First-principles data

DFT (PBEsol) gives ordered AlP0.25Sb0.5As0.25 in No. 25 (under 4 GPa) a calculated energy band gap of 0.51 eV.
MS2 predicts that ordered W0.5Mo0.5N in No. 44 has a density of states N(E) averaged over approximately E_F ± 0.2 eV of 0.418 states/eV per atom.
DFT (PBEsol) predicts that a nanosheet of yttrium oxybromide (same cell size and shape as SbOBr) has a ⟨d_NN⟩ of 2.515 Å, a z_max − z_min of the atomic positions of 5.557 Å and an average distance from the Y site to its 4 nearest neighbors of 2.202 Å.
MACE-MPA-0 (machine-learned potential) gives ScGa5Al2O12 in No. 146 a lowest q = 0 optical phonon frequency ν_opt (minus sign if imaginary) of 127.0 cm-1.
DFT (PBEsol) gives ordered Sn0.5Si0.5O2 in No. 14 (uniaxial strain ∥ [100]: -1%) a lattice constant a of 5.224 Å, a unit-cell parameter b of 4.571 Å, a c of 5.276 Å, a density ρ of 5.952 g/cm³, a ⟨d_NN⟩ of 1.820 Å and a minimum first-shell coordination distance d_min of Si of 1.739 Å.
As measured, NiPS3 (C2/m) has an optical gap of 1.8 eV (roughly, the onset of absorption above weak d–d peaks, between 10 and 400 K, by spectroscopic ellipsometry, on a single crystal). rVV10 gives NiPS3 in C2/m a calculated lowest direct band-gap energy E_dir of 0.822 eV.
vdW-DF2 gives TiSn2Se6 in No. 148 (biaxially strained by -0.5% in the (0001) plane) a mean atomic volume of 28.5 Å3/atom.
MACE-MPA-0 (machine-learned potential) gives ordered Zr0.125Ti0.875Si in No. 47 (uniaxial strain ∥ [100]: -1%) a mean atomic volume of 14.9 Å3/atom.
Measurements on Ge2SSe (alloy, Pnma) at ambient pressure find a smallest direct gap of 1.38 eV (polarised absorption and photoreflectance). GW (G0W0 from PBE) predicts that Ge2SSe in R-3m (at 0.5 GPa) (remark: doubtful: the gap is so narrow that the bands may be crossed or inverted) has a calculated lowest direct band-gap energy E_dir of 0.034 eV.
DFT (PBEsol) gives cubic double perovskite MgSr2TeO6 in Fm-3m (remark: doubtful) a m_h* (harmonic average over directions) of 1.071 m_e.
GFN1-xTB (tight binding) predicts that SnSi3Ge4 in P3m1 (+3.6% biaxial strain in the (0001) plane) has a mean atomic volume of 25.6 Å3/atom.
When Ba2MgB6O12 (R-3) at ambient pressure is measured, the volume is 11.57 Å³/atom (293 K, diffraction). MACE-MPA-0 (machine-learned potential) gives Ba2MgB6O12 in No. 148 (under 4.5 GPa) a mean atomic volume of 11.3 Å3/atom.
SCAN predicts that CSiO4 in No. 4 has a conduction-band effective mass of 0.57 m_e.
TPSS gives ordered PbGe1.5Si3.5 in No. 8 (remark: doubtful: it includes the strain energy of another functional's geometry) an E_form of 0.22 eV atom⁻¹.
DFT-LDA gives a nanosheet of Cu2MnBr6 (+1.5% equibiaxial in-plane strain) an IP of 6.03 eV.
Experiment gives unstrained CuBr (γ, F-43m) a band gap of 2.91 eV (298 K, direct). hybrid DFT (HSE06) gives copper(I) bromide-IV (biaxially strained by +0.75% in the (001) plane) (remark: doubtful: the cell may not be fully relaxed) a calculated energy band gap of 2.45 eV.
PBEsol+D3(BJ) gives Ga5AlN5P in No. 156 (under 8 GPa) a density of states N(E) averaged over approximately E_F ± 0.4 eV of 0.055 states/eV per atom.
DFT (PBEsol) predicts that ordered In0.5Ga0.5As in No. 8 (biaxially strained by -1% in the (001) plane) has an energy difference ΔE with respect to the unstrained lattice of 2.096 meV/atom and an avg. in-plane stress (+ = tension) of -1.276 GPa.
DFT-LDA gives Zn6SeTe5 in Cmmm (remark: doubtful: it includes the strain energy of another functional's geometry) an E_form of -0.15 eV atom⁻¹.
Experimentally, YAlO3 (perovskite, Pnma) has a formation enthalpy of -1813.4 kJ/mol (298 K). optB88-vdW predicts that yttrium orthoaluminate in No. 167 has an E_form of -3.70 eV atom⁻¹.
Experiment gives unstrained MgO (Fm-3m) a volume of 9.28 Å³/atom (77 K, diffraction). PET-MAD-S 1.6 (machine-learned potential) gives magnesium oxide (uniaxial strain ∥ [111]: +1%) a mean atomic volume of 9.3 Å3/atom.
DFT-LDA gives HfP2S6 in Fdd2 (+1% biaxial strain in the (001) plane) a calculated lowest direct band-gap energy E_dir of 2.284 eV.
DFT (PBE) gives Cr10BSi6 in No. 162 a highest spin moment of any atom of 0.700 μB.
PET-OMAD-S+D3(BJ) (machine-learned potential) gives RbCdSb in No. 129 (+2.4% biaxial (001) strain at constant perpendicular cell length) an energy difference ΔE with respect to the unstrained lattice of 6.932 meV/atom and an avg. in-plane stress (+ = tension) of 1.404 GPa.